AlGaMgSSeTe2 in No. 1 ((010) biaxial strain, ε = +1.5%) was studied in PBEsol, where its softest optical mode frequency at q = 0 (negative if unstable) equals 62.75 cm⁻¹, its mean clamped-ion dielectric constant equals 7.059 and its orientationally averaged refractive index in the long-wavelength limit equals 2.657.

Within PBEsol, Al3As4B in No. 160 is found to have an E_form of -0.17 eV/atom.

Ag2Cu3Ir in No. 10 was studied in SevenNet-l3i5 (machine-learned potential), where its softest optical mode frequency at q = 0 (negative if unstable) equals 41.94 cm⁻¹.

BeTe4Zn3 in No. 115 (+2.4% biaxial (100) strain at constant perpendicular cell length) was studied in LDA, where its computed lowest direct bandgap equals 1.391 eV.

dizinc stannate in No. 55 was studied in optB86b-vdW (remark: doubtful: it includes the strain energy of another functional's geometry), where its E_form equals -1.70 eV/atom.

Ca3Ge2O8Sr in No. 6 was studied in r2SCAN, where its softest optical mode frequency at q = 0 (negative if unstable) equals -71.71 cm⁻¹.

Within SevenNet-0 (machine-learned potential), Th2N2Se in P-3m1 is found to have an E_form of -1.97 eV/atom.

Within rev-vdW-DF2, rhombohedral dibismuth tritelluride (-1.5% [11-20] uniaxial strain) is found to have a strain energy of 1.167 meV per atom and a uniaxial stress (tension positive) of -0.691 GPa.

Within PBEsol+SOC, cubic tungstia ((111) biaxial strain, ε = +2.4%) is found to have a V/N of 14.0 Å³/atom. When unstrained WO3 (P21/c) is measured, the volume is 13.22 Å³/atom (diffraction).

BaNi2Si in No. 59 was studied in HSE12, where its V/N equals 19.6 Å³/atom.

half-Heusler MgPtSb was studied in PET-OMAD-S (machine-learned potential), where its compression modulus equals 95 GPa.

GeHfMo in No. 62 ((010) biaxial strain, ε = +0.5%) was studied in SevenNet-0 (machine-learned potential), where its strain energy equals 0.260 meV per atom and its average in-plane stress (σxx + σyy)/2 (tensile > 0) equals 0.480 GPa.

AgAs2CoPd2 in No. 115 (lattice fixed to that of RhCoPd2As2) was studied in TM, where its magnetic moment equals 0.17 μ_B/atom.

Within PBEsol, HfNb2C2N in P3m1 is found to have an E_form of -1.02 eV/atom.

Co2ILiO6 in No. 146 was studied in r2SCAN, where its V/N equals 9.8 Å³/atom.

Within r²SCAN+D3(BJ), potassium metaniobate in No. 148 is found to have a computed bandgap energy of 4.44 eV.